Simulation summary

| Crystal | Symmetry | Theory | Remark | Highest Γ-point phonon frequency [cm^-1] | measured |
|---|---|---|---|---|---|
| Y3AuO6 | P-1 | r2SCAN meta-GGA | without LO-TO splitting | 647 | - |
| 3R-AgInO2 | - | r2SCAN meta-GGA | without LO-TO splitting | 612 | highest zone-centre phonon 614 cm⁻¹ (3-layer polytype, powder, Raman) |
| BaGeTe2 | C2/c | r²SCAN+rVV10 | without LO-TO splitting | 164 | - |
| BeSe | P4_2/mnm | r2SCAN meta-GGA | without LO-TO splitting | 566 | BeSe (F-43m): highest zone-centre phonon 501 cm⁻¹ (film, Raman scattering) |